DFT results

crystal & symmetry & case & theory & remark & volume [Å³/atom] & observed \\
\hline
cubic Ba2FePbO6 & #225 & at a pressure of 12 GPa & r2SCAN & not the ground state & 12.9 & - \\
tetragonal PtNiAl2 & #119 & - & PBEsol & - & 13.1 & - \\
cubic Pb2AlNbO6 & #225 & - & r2SCAN & - & 12.1 & - \\
tetragonal MnCu5Al & #123 & - & HSE12 & not the ground state & 14.2 & - \\
tetragonal ScTiPd6 & #123 & (001) in-plane biaxial strain of +1% & PBEsol & - & 15.0 & - \\
tetragonal ZrPt2In & #123 & - & r2SCAN & - & 18.2 & - \\
triclinic C30H15IN9 & #1 & at a pressure of 2 GPa & MACE-MPA-0+D3(BJ) (machine-learned potential) & - & 11.2 & C30H15IN9 (P1) at ambient pressure: volume 12.48 Å³/atom (293 K, diffraction) \\
tetragonal LaPtPdIn2 & #129 & - & r2SCAN & doubtful: it relaxed to a cell whose proportions differ from the given one's by over 8% & 22.9 & - \\
trigonal Ba3P2O2Se6 & #164 & - & PBEsol & - & 26.7 & - \\
K4NaLiB2P4 & Cm & - & r2SCAN+rVV10 & - & 25.3 & - \\
monoclinic ZrSn2S2Se4 & #8 & at a pressure of 1 GPa & PET-OMat-S+D3(BJ) (machine-learned potential) & - & 23.7 & - \\
hexagonal Nb5Al3C & #193 & - & r2SCAN & - & 15.7 & - \\